* InAl2GaSe6, sheet, +2.4% biaxial strain in its plane: optB88-vdW conduction-band effective mass 0.20 mₑ
* LaTaCl8 (space group P2): HSE03 calculated minimum direct band gap 3.004 eV
* Ba2LaTaO6 (space group R-3), +1% biaxial strain in the (0001) plane: DFT (PBEsol) lattice constant a 6.198 Å, lattice parameter c 14.56 Å, crystal density 7.103 g/cm³, avg. NN distance rNN 2.189 Å, minimum distance from Ba to its nearest neighbors 2.721 Å, maximum first-shell bond length around barium 3.157 Å
* tetragonal LiYZn4Ge4 (space group P4mm, no. 99): DFT (PBE) electronic DOS in a window of about ±0.2 eV centered on the Fermi energy 0.201 states/eV per atom
* GaScO3 (space group R3m): RPBE lowest zone-center optical phonon frequency (negative if imaginary) 90.04 1/cm
* SnSiGe2O8 (space group C2/c): DFT (PBE) conduction-band effective mass 0.24 mₑ
* Al2Sn (space group I4/mmm): PBE+D3(BJ) (remark: doubtful) electronic DOS in a window of about ±0.2 eV centered on the Fermi energy 0.424 states/eV per atom, Fermi velocity averaged over the Fermi surface 12.52 10⁵ m/s
* orthorhombic Re3SnS4Se4 (space group Pmm2, no. 25): vdW-DF-cx electronic DOS in a window of about ±0.4 eV centered on the Fermi energy 0.359 states/eV per atom
* trigonal In2AlP3 (space group P3m1, no. 156): GFN1-xTB (tight binding) elastic stiffness coefficient c44 24.36 GPa, Voigt-Reuss-Hill Poisson ratio ν_VRH 0.327, empirical-model Hv 3.993 GPa, polycrystalline longitudinal sound velocity 5.123 km/s, aggregate shear-wave velocity VS 2.597 km/s, θD^el 297.7 K
* trigonal ordered In0.5Al0.5N (space group P3m1, no. 156), +1.5% uniaxial strain along [0001], other dimensions held: DFT (PBEsol) lowest zone-center optical phonon frequency (negative if imaginary) 143.0 1/cm
* trigonal In8WSSe6 (space group P3m1, no. 156), at 1.5 GPa: r2SCAN+rVV10 V/N 26.9 Å³/atom
* cubic ZnTaO3 (space group Pm-3m, no. 221): SevenNet-0 (machine-learned potential) compression modulus 193 GPa
* Al2PAs (space group P-4m2), +2.4% biaxial strain in the (001) plane, other dimensions held: HSE06@PBE calculated minimum direct band gap 2.115 eV
* cubic MoRu2Al (space group Fm-3m, no. 225): MACE-MPA-0 (machine-learned potential) polycrystalline shear modulus in the Voigt-Reuss-Hill approximation 72.44 GPa, aggregate Young's modulus Y (VRH) 199.6 GPa, elastic stiffness coefficient c11 314.7 GPa, elastic stiffness coefficient c12 250.0 GPa, elastic stiffness coefficient c44 123.2 GPa, Voigt-Reuss-Hill Poisson ratio ν_VRH 0.378
* rhombohedral ordered Cd0.2Mg0.8Se0.2Te0.8 (space group R-3m, no. 166): r2SCAN meta-GGA crystal density 5.194 g/cm³, avg. NN distance rNN 2.929 Å, lattice constant a 4.164 Å, lattice parameter c 51.04 Å, ⟨d⟩ from the Mg site to its 6 NNs 2.930 Å
* orthorhombic ordered Mg0.25Zn0.75O (space group Amm2, no. 38), +2% uniaxial strain along [100], other dimensions held: DFT (PBEsol) avg. NN distance rNN 1.961 Å, minimum distance from Zn to its nearest neighbors 1.956 Å, maximum first-shell bond length around zinc 2.034 Å
* Se2MoO9 (space group P-3m1): PET-OMat-S (machine-learned potential) (remark: without LO-TO splitting) highest Γ-point phonon frequency 863 1/cm
* monoclinic LuGaAl2O6 (space group Cm, no. 8): DFT (PBEsol) V/N 11.2 Å³/atom
* ScAsSe2Te, nanosheet, on the lattice of ScSbSe2Te: DFT (PBEsol) avg. NN distance rNN 2.745 Å, vertical height h between the lowest and highest atoms 6.296 Å, ⟨d⟩ from the As site to its 6 NNs 2.767 Å
* ordered W0.5Mo0.5Se2, nanosheet, -2% biaxial strain in its plane: SCAN hole effective mass mh* harmonically averaged over directions 0.535 mₑ
* WNbGe2Si2 (space group Amm2): DFT-LDA formation energy per atom -0.33 eV per atom
* AgAl (space group P-6m2): EAM (force field) (remark: doubtful: it relaxed to a cell whose proportions differ from the given one's by over 8%) V/N 16.9 Å³/atom [measured: AgAl (R-3m): volume = 17.18 Å³/atom (diffraction)]
* rhombohedral Hf2Si4C5 (space group R-3m, no. 166): optB88-vdW electronic DOS in a window of about ±0.4 eV centered on the Fermi energy 0.198 states/eV per atom
* hexagonal ThHg2 (space group P6_3/mmc, no. 194), -2.4% biaxial strain in the (10-10) plane: r2SCAN meta-GGA V/N 25.3 Å³/atom [measured: unstrained ThHg2 (P63/mmc): volume = 24.96 Å³/atom (diffraction)]
* NiAl2 (space group P-3m1): PW91 calculated band gap 0.00 eV
* CdI2-type manganese diiodide: r2SCAN meta-GGA (remark: not the ground state) net magnetic moment μ 1.67 μB/atom
* trigonal Sn4Ge7Si (space group P3m1, no. 156), +0.8% biaxial strain in the (0001) plane: r2SCAN+rVV10 electronic DOS in a window of about ±0.4 eV centered on the Fermi energy 0.106 states/eV per atom
* 1T-vanadium diselenide: MACE-MPA-0 (machine-learned potential) (remark: doubtful: it includes the strain energy of another functional's geometry) formation energy per atom -0.70 eV per atom
* MgSiN2 (space group P3m1), +0.5% biaxial strain in the (0001) plane: SevenNet-l3i5 (machine-learned potential) V/N 11.3 Å³/atom
* trigonal K3Sb2Cl9 (space group P321, no. 150): DFT (PBEsol) (remark: without LO-TO splitting) highest Γ-point phonon frequency 296 1/cm
* trigonal platinum(IV) sulfide (space group P-3m1, no. 164), +2% biaxial strain in the (0001) plane, other dimensions held: PBE+D3(BJ) (remark: without LO-TO splitting) highest Γ-point phonon frequency 319 1/cm [measured: PtS2 (P-3m1): highest zone-centre phonon = 343 cm⁻¹ (film, Raman)]
* tetragonal ZrTi2N3 (space group I4/mmm, no. 139): r2SCAN meta-GGA V/N 10.5 Å³/atom